formula; space group; case; experiment; functional; remark; net magnetic moment μ [Bohr magnetons per atom]
cubic MnO4Si; P213, #198; -; -; PBE+U; -; 0.50
hexagonal Co6MoNb; P-6m2, #187; -; -; DFT-PBE; -; 0.25
tetragonal BaEuO6Zr2; P4/mmm, #123; -; -; PBE+U; -; 0.70
monoclinic nickel thiophosphate; C2/m, #12; +2% biaxial strain in the (001) plane; -; vdW-DF-cx; -; 0.00
tetragonal CaMn4RbSb4; P4/mmm, #123; -; -; DFT-PBE; -; 0.00
trigonal Co3MgO4; P3m1, #156; -; -; DFT-PBEsol; not the ground state; 1.08
PtCo2Pd5; Pm; -; -; DFT-PBE; -; 0.73
ZnCo2Ge; Fm-3m; -; -; DFT (LDA); -; 0.00
rhombohedral BiO6RuSc2; R3, #146; -1.5% biaxial strain in the (0001) plane; -; DFT-PBEsol; doubtful: the smearing may have much effect on the result; 0.10
PSbSe6V2; -; isolated sheet; -; revPBE; -; 0.40
Li2CrO2F; C2/m; -; -; DFT-r2SCAN; -; 0.00
hexagonal MoSe4V; P-6m2, #187; -2.25% biaxial strain in the (0001) plane, other dimensions held; -; rev-vdW-DF2; -; 0.12
CrFeO3; R32; -; -; DFT-r2SCAN; -; 0.00
orthorhombic MoNbO8V2; Pmmm, #47; -; -; DFT-PBEsol; -; 0.31
Fe3CoNi8; P2/m; +2.25% uniaxial strain along [001]; -; DFT-r2SCAN; -; 1.40
tetragonal Hg3Mn; P4/mmm, #123; -; -; RPBE; -; 0.00
orthorhombic chromium diantimonide; Fdd2, #43; +1.5% biaxial strain in the (010) plane; unstrained CrSb2 (I4/mcm): saturation moment per atom 0.4 μB (saturation moment); DFT (LDA); -; 0.00
rhombohedral Al2BiFeO6; R3, #146; -; -; DFT-r2SCAN; not the ground state; 0.50
orthorhombic O4VW; Cmmm, #65; spins ferromagnetic; -; LDA+U; -; 0.39
orthorhombic nickel(II) tungstate; Cmmm, #65; spins ferromagnetic; -; DFT (LDA); -; 0.22
monoclinic H12N6NiO4; C2/m, #12; -; -; r²SCAN+rVV10; -; 0.09
SbFeO3; R3m; +1.5% uniaxial strain along [0001], other dimensions held; -; DFT-r2SCAN; -; 0.00
rhombohedral Te3V2; R-3, #148; on the lattice of Cr2Te3; -; DFT-PBE; -; 0.81
rhombohedral B5Cr2Ti2W; R-3m, #166; -; -; DFT-PBE; -; 0.02